Calculated properties

| compound | space group | functional | result | measured |
|---|---|---|---|---|
| KY(TeO₃)₂ | Pnma | rev-vdW-DF2 | computed lowest direct bandgap 2.89 eV | - |
| Pd | Fm-3m | revPBE | orientation-averaged shear modulus G 43.0 GPa; isotropic modulus of elasticity E 118 GPa; isotropic Poisson's ratio 0.370; single-crystal elastic constant C11 180 GPa; single-crystal elastic constant C12 137 GPa; single-crystal elastic constant C13 137 GPa | shear modulus = 43 GPa (polycrystal, 298 K, coarse-grained, ultrasonic), Young's modulus = 115 GPa, Poisson's ratio = 0.393 (polycrystal, 291 K, pure, cast), C11 = 234.1 GPa (fcc, 0 K), C12 = 176.04 GPa (fcc, single crystal, 300 K, adiabatic) |
| NdVO4 | I41/amd | PBE+D3 | cell volume per atom 14.6 Å3/atom | volume = 14.39 Å³/atom (diffraction) |
| Mn3Sn | P63/mmc | AM05 | bulk elastic modulus 169 GPa | bulk modulus = 64.5 GPa (hexagonal kagome, antiferromagnetic, single crystal, 300 K, resonant ultrasound spectroscopy) |